DFT results

Task: estimate the DFT-r2SCAN result for Nd2Ir (Pnma, #62).
Answer: volume 26.6 Å³/atom

Task: estimate the DFT-r2SCAN result for BaNi2Ge2 (I4/mmm).
Answer: volume 20.3 Å³/atom

Q: What does r2SCAN+rVV10 give for CaCu4Al8 (I4/mmm, #139)?
A: The volume is 15.0 Å³/atom.

Task: estimate the r2SCAN+U result for Sr3MgV12O32 (C2/m, #12).
Answer: volume 13.5 Å³/atom

Task: estimate the r2SCAN+rVV10 result for MgIn3 (Pm-3m).
Answer: volume 23.9 Å³/atom

Task: estimate the DFT-r2SCAN result for CeNi4In (F-43m, #216).
Answer: volume 14.5 Å³/atom

Q: What does DFT-PBEsol give for La4Ir6O19 (I23, #197)?
A: The volume is 12.6 Å³/atom.

Q: What does r2SCAN+rVV10 give for Pd5PbSe2 (I4/mmm, #139)?
A: The volume is 18.4 Å³/atom.

Task: estimate the DFT-r2SCAN result for HfZr3O8 (P1).
Answer: volume 11.3 Å³/atom

Task: estimate the DFT-r2SCAN result for Hf10Ti20N39F (Amm2, #38) (NM calculation).
Answer: volume 10.3 Å³/atom

Task: estimate the r2SCAN+rVV10 result for PrSF (P4/nmm, #129).
Answer: volume 18.3 Å³/atom
Experimentally, it has a volume of 18.06 Å³/atom (diffraction).

Q: What does r2SCAN+rVV10 give for BaPd3Sn (Imma, #74)?
A: The volume is 23.6 Å³/atom.

Task: estimate the r2SCANh result for Sr16TiGe15O48 (Fm-3m, #225).
Answer: volume 10.9 Å³/atom

Task: estimate the DFT-r2SCAN result for Cs3AuSn4 (Pmmn).
Answer: volume 43.9 Å³/atom

Task: estimate the DFT-r2SCAN result for Li2PbSiO4 (I-42m, #121).
Answer: volume 11.5 Å³/atom

Task: estimate the DFT-r2SCAN result for LiGa3As2Te2 (P-4m2, #115).
Answer: volume 26.0 Å³/atom